Calculated properties

Q: What does r2SCAN+D4 give for ordered Cd0.75Zn0.25Se in R3m (remark: doubtful: it includes the strain energy of another functional's geometry)?
A: The formation energy per atom is -0.75 eV/atom.

Task: estimate the r²SCAN result for As1 Co3 Te4 in I-42m (remark: doubtful: the run may have ended in a false, metastable or unconverged electronic or spin state).
Answer: mean atomic volume 27.6 Å³/atom

Task: estimate the r²SCAN result for BiInO3 (bismuth indate) in Pna21 (ε_biax = +1.2% in the (001) plane) (remark: without LO-TO splitting).
Answer: highest optical phonon frequency at Γ 583 cm-1

Experimentally, unstrained VPt (P4/mmm) has a volume of 14.08 Å³/atom (diffraction).
Task: estimate the WC result for L10 VPt (ε_biax = -1% in the (001) plane).
Answer: mean atomic volume 13.7 Å³/atom

Q: What does PET-OMAD-S (machine-learned potential) give for Ag1 Al3 Ge2 Sc3 in P-62m?
A: The formation energy per atom is -0.62 eV/atom.

Q: What does HSE06 give for NbSi2 (niobium disilicide) in Cmcm (remark: without LO-TO splitting)?
A: The highest optical phonon frequency at Γ is 446 cm-1.

Task: estimate the PBEsol result for Au4 In1 Sr1 in F-43m.
Answer: mean atomic volume 20.7 Å³/atom

Q: What does LDA give for Ag1 Ga1 Zr1 in P-6m2 (same cell size and shape as ZrAgAl)?
A: The DOS near E_F (about ±0.2 eV) is 0.681 states/eV per atom and the mean Fermi speed is 3.812 10⁵ m/s.

Q: What does LDA give for SrClBr in R-3m (-1% biaxial strain in the (11-20) plane)?
A: The mean atomic volume is 28.5 Å³/atom.

Q: What does r2SCAN+D3(BJ) give for ordered LaPtI0.5Br0.5 in C2/m (remark: doubtful)?
A: The electron effective mass is 1.93 m₀.

Q: What does PET-OMat-S (machine-learned potential) give for NbCu in P4/mmm?
A: The formation energy per atom is 0.10 eV/atom.

Experiment gives Al2 Ga1 N3 (alloy, P63mc) a band gap of 4.87 eV (film, optical transmittance and reflectance).
Q: What does PBEsol give for Al2 Ga1 N3 in Immm ((010)-plane biaxial strain: +1.5%, cell clamped out of plane)?
A: The calculated minimum direct band gap is 2.442 eV.